Computed values

## ScPo2 (space group P-3m1)
vdW-DF-cx results
average volume per atom: 31.1 Å³ per atom

## LiBaSr2Mg2CuP4 (space group P3)
the study of doping limits (r2SCAN, against HSE06's band edges) results
p-type doping limit above the VBM: -0.09 eV
n-type doping limit (E_CBM − EF): 0.64 eV

## K2CaMg5Sn4Sb6O30 (space group P3)
r2SCAN+rVV10 results
ρ_calc: 5.37 g/cm3
E_hull (compound itself excluded from the hull): 41 meV per atom
cohesive energy (E_coh): 4.79 eV/atom

## Ca12SiC23 (space group Pm)
r2SCANh results
E_f: -0.07 eV/atom

## Rb2LiAgTeS (space group P2/m)
HSE06+D3 results
calculated energy band gap: 2.51 eV

## HgZn6O7 (space group P21)
r2SCAN+rVV10 results
net magnetization: 0.00 Bohr magnetons per atom

## NbNi (space group R-3m)
DFT (r2SCAN) results
ρ_calc: 8.98 g/cm3
E_hull (compound itself excluded from the hull): 15 meV per atom
cohesive energy (E_coh): 5.75 eV/atom
DOS(EF): 0.81 per eV per atom

## Li15W4O20 (space group P-1)
r2SCAN+U results
E_f: -2.30 eV/atom

## TlTa12S8 (space group C2)
DFT (r2SCAN) results
γ (most stable face and termination): 0.13 J/m2
work function of the most stable termination of the lowest-energy surface: 3.76 eV

## γ-Mg2SiO4
DFT (r2SCAN) results
remark: with most of the surface rearranged
area-weighted mean surface energy from the Wulff construction: 1.72 J/m2
Wulff shape flatness: 1
crystal elongation from the Wulff construction: 1
particle sphericity from the Wulff construction: 0.96
5 nm particle formation energy: -2.899 eV/atom

## MgIn10Se16 (space group P-4m2)
r2SCAN+rVV10 results
calculated energy band gap: 0.22 eV

## cubic spinel Zn2GeO4
DFT (r2SCAN) results
average volume per atom: 10.3 Å³ per atom
lab value: Zn2GeO4 (R-3): volume = 13.41 Å³/atom (diffraction)